v2-sregTM predicts that the (110) facet of TaNb₂Mo₃ (P4/mmm) (film thickness 6.8 Å) has an average DOS within approximately ±0.2 eV of the Fermi level of 1.141 states/eV per atom.
DFT (LDA) gives the (100) surface of V3Mo4 (I4/mmm) (7.6 Å film) an average DOS within approximately ±0.2 eV of the Fermi level of 0.993 states/eV per atom.
DFT (r2SCAN) gives the (001) surface of Nb5Ru6Pd (Immm) (6.4 Å film) a specific surface energy of 2.71 J/m^2.
DFT (PBEsol) predicts that a cadmium atom occupying an indium lattice site (site 3 of 6) in a sheet of In₆Ga₂TeSe₇ (1 out of 12) has an electron affinity (EA) of 5.52 eV.
DFT (r2SCAN) gives Pb substituting for Al (site 1 of 2) in WPt12Al3 (P4/mmm) (1 in 6) an a of 3.940 Å, a unit-cell parameter c of 15.73 Å, an average nearest-neighbor distance at the 12-coordinate dopant site of 2.846 Å and a volume change per atom of 2.108 %.
DFT (PBEsol) predicts that the (101̄1) facet of hcp nickel (film thickness 5.6 Å) has an average DOS within approximately ±0.2 eV of the Fermi level of 1.950 states/eV per atom, a spin polarization P close to the Fermi level of -82.87 % and a largest local magnetic moment (spin contribution) of 0.706 μB.
DFT (r2SCAN) predicts that the (112̄0) facet of potassium chromium disulfide (P3̄m1) (film thickness 7.2 Å) has a net magnetic moment μ of 0.75 μB per atom.
DD-RSH-CAM gives MgCd₂ZnS₄ (R3m) a calculated widest band gap in the vicinity of the Fermi level of 3.202 eV and a calculated energy gap between occupied and unoccupied states of 3.202 eV.
DFT (r2SCAN) predicts that a neutral vacant arsenic site in Ga₃P₂As (P6₃mc) (supercell size: 36 atoms) has a mean outward displacement of first-shell atoms from the defect site of -0.229 Å and a maximum host-atom displacement of 0.395 Å.
r²SCAN+rVV10 predicts that Ga substituting for In in InAl3As4 (Pmm2) (1 in 4) has a calculated widest band gap in the vicinity of the Fermi level of 1.686 eV and a calculated energy gap between occupied and unoccupied states of 1.686 eV.
DFT (r2SCAN) predicts that Pt₆Cu₃NiAl₆ (I4mm) has an average DOS within approximately ±0.4 eV of the Fermi level of 0.352 states/eV per atom and a mixing enthalpy with respect to P4mm Pt₃Cu₂Al₃ and P4mm Pt₃Ni₂Al₃ of -17.05 meV/atom.
hybrid DFT (HSE06) gives Bi substituting for Rh in CsCl-type RhIn (Pm-3m) (1 in 16) an average DOS within approximately ±0.4 eV of the Fermi level of 0.411 states/eV per atom.
DFT (r2SCAN) predicts that NbRh₅Si (P4/mmm) has an average DOS within approximately ±0.4 eV of the Fermi level of 0.677 states/eV per atom.
DFT (r2SCAN) predicts that Sr₃PbTe₄ (Pmmm) has an a of 4.715 Å, a b of 6.671 Å and a unit-cell parameter c of 9.441 Å.
hybrid DFT (HSE06) gives a vanadium atom occupying a chromium lattice site (6-fold site) in Nb₃Cr₃C (Fd3̄m) (1 out of 12) (remark: doubtful: the average over energy may be far from the value at the Fermi level itself, and can even change the other way) an average DOS within approximately ±0.4 eV of the Fermi level of 0.375 states/eV per atom.
r²SCAN+D3(BJ)-ATM predicts that the (100) surface of SrTcO3 (C2/m) (18.2 Å film) has a specific surface energy of 0.62 J/m^2.
hybrid DFT (HSE06) gives the (010) facet of lapieite (CuNiSbS₃) (film thickness 11.1 Å) a calculated band gap of 1.19 eV.
DFT (PBEsol) predicts that the (101̄0) facet of SrRh₂ (P6₃/mmc) (film thickness 9.3 Å) has a WF of 2.62 eV.
DFT (PBEsol) predicts that the (101̄0) facet of hexagonal Laves phase HfFe₂ (film thickness 8.4 Å) has a net magnetic moment μ of 0.96 μB per atom.
r²SCAN+D3(BJ)-ATM gives neutral antisite copper on the aluminum sublattice in Cu₄Al₃ (R3̄) (28-site supercell, μ_Al at the Al-rich limit) a formation enthalpy of 0.32 eV.
DFT (r2SCAN) gives a neutral vacant chlorine site in Rb₂PdBr₄Cl₂ (I4/mmm) (supercell size: 36 atoms) a mean outward displacement of first-shell atoms from the defect site of 0.027 Å and a maximum host-atom displacement of 0.170 Å.
DFT (PBEsol) gives the (101̄0) facet of Zr₆GaBi₂ (P6̄2m) (film thickness 19.9 Å) a specific surface energy of 1.51 J/m^2.
r²SCAN+D3(BJ) gives a 2D slab of Ta₂W₃S₁₀ (Cm) (2L) a WF of 5.92 eV.
mBEEF gives D03 triiron silicide (remark: doubtful: the cells may be in different spin or electronic states, so their differences needn't come from the stated change) a largest local magnetic moment (spin contribution) of 2.633 μB. Measurements on it find an ordered moment of 2.4 μB (for Fe).
SevenNet-l3i5 (machine-learned potential) gives Mn₅Fe₂Ni₃ (P4/mmm) a polycrystalline shear modulus in the Voigt-Reuss-Hill approximation of 65.82 GPa, an E_VRH of 175.9 GPa, a single-crystal elastic constant C11 of 217.1 GPa, a single-crystal elastic constant C12 of 188.6 GPa, a single-crystal elastic constant C13 of 134.2 GPa and a single-crystal elastic constant C33 of 263.8 GPa.
DFT (PBEsol) predicts that a cobalt atom occupying an aluminum lattice site in chalcopyrite silver aluminum telluride (1 out of 8) has a total spin moment ms of the cell of 2 μB and a largest local magnetic moment (spin contribution) of 1.601 μB.
DFT (LDA) predicts that P substituting for O in delafossite CuInO2 (R-3m) (1 in 14) has a total spin moment ms of the cell of 0.999 μB and a largest local magnetic moment (spin contribution) of 0.185 μB.
SCAN gives neutral antisite tin on the hafnium sublattice (13-fold site) in Hf₆RhSn₂ (P6̄2m) (relative to the pure elements, supercell of 27 atoms) (remark: doubtful: it includes the strain energy of another functional's geometry) a formation enthalpy of 1.22 eV.
MACE-MPA-0 (machine-learned potential) predicts that Pt substituting for W in W (Im-3m) (1 in 32) has a substitutional energy of 0.89 eV.
DFT (r2SCAN) gives Ti₂GaN (R3m) a formation energy from the elements of -1.30 eV/atom.
BEEF-vdW gives Pb substituting for Ga in BaAgGaGe2 (I-4m2) (1 in 5) a substitutional energy of 0.60 eV.
DFT (r2SCAN) gives Zr₆N₅ (C2/m) a calculated band gap of 0.00 eV.